According to r2SCAN, Ni5Ta3O12 [P1] has a volume per atom of 10.7 Å3/atom.
At the r²SCANh level, Sr$_{11}$Sb$_{4}$Te$_{5}$ [Cc] shows a volume per atom of 37.0 Å3/atom.
According to r2SCAN, Bi$_{2}$Os$_{2}$Hf$_{3}$ [I4/mmm] has a volume per atom of 22.4 Å3/atom.
At the optB86b-vdW level, Mo$_{3}$W$_{4}$As$_{14}$Te$_{14}$ [P3] shows a volume per atom of 27.0 Å3/atom.
According to r2SCAN, Zn3Sn2O7 [Cmc21] has a volume per atom of 11.1 Å3/atom.
At the r2SCAN level, Sr$_{21}$B$_{6}$N$_{20}$ [P2] shows a volume per atom of 18.3 Å3/atom.
According to r2SCAN, TaUN$_{3}$ [Pnma] has a volume per atom of 12.5 Å3/atom.
According to PBEsol, Nb$_{3}$TaN$_{5}$ [Cm] has a volume per atom of 11.0 Å3/atom.
In experiments on CuSiO3 (R-3), the volume is 15.50 Å³/atom (diffraction). According to r²SCAN+rVV10, CuSiO$_{3}$ (copper(II) metasilicate) [Pmma] has a volume per atom of 11.2 Å3/atom.
According to r2SCAN, Sc$_{4}$Ca$_{3}$O$_{9}$ [R3] has a volume per atom of 12.9 Å3/atom.
According to r2SCAN, Rh$_{3}$ScGe$_{2}$ [Imma] has a volume per atom of 16.3 Å3/atom.
At the r²SCAN+U level, Mo$_{3}$Cs$_{7}$O$_{13}$ [P2$_{1}$/m] shows a volume per atom of 24.1 Å3/atom.
At the HSE06 level, BaTa$_{2}$O$_{6}$ (barium metatantalate) [Fm-3m] shows a volume per atom of 14.1 Å3/atom.
According to r²SCAN+U, Ce3(PO4)4 [P3221] (no spin) has a volume per atom of 15.9 Å3/atom.
At the r2SCAN level, Cu$_{5}$LiAs$_{2}$S$_{8}$ [Pm] shows a volume per atom of 18.4 Å3/atom.
According to r2SCAN, Ir$_{6}$ThY$_{6}$ [I4mm] has a volume per atom of 21.6 Å3/atom.
According to r2SCAN, SnAl$_{3}$ZnN$_{5}$ [I-4] has a volume per atom of 11.6 Å3/atom.
According to r²SCAN+D4, Li4C24O15N4H24Te [P1] has a volume per atom of 9.9 Å3/atom.
According to r²SCAN+rVV10, Cs$_{14}$O$_{3}$Te$_{2}$ [R-3m] has a volume per atom of 58.6 Å3/atom.
At the r2SCAN level, Ir$_{3}$KO$_{6}$ [P-31m] shows a volume per atom of 16.2 Å3/atom.
According to r2SCAN, OsTl$_{2}$O$_{5}$ [P2$_{1}$/c] has a volume per atom of 17.9 Å3/atom.
According to r²SCAN+rVV10, TiAl$_{2}$S$_{4}$ [P-3m1] has a volume per atom of 20.1 Å3/atom.
At the r2SCAN level, Ag$_{7}$HgAsO$_{8}$STe$_{2}$ [P2$_{1}$] shows a volume per atom of 16.9 Å3/atom.
According to r²SCANh, weberite-type TaLa$_{3}$O$_{7}$ [Cmcm] has a volume per atom of 14.9 Å3/atom.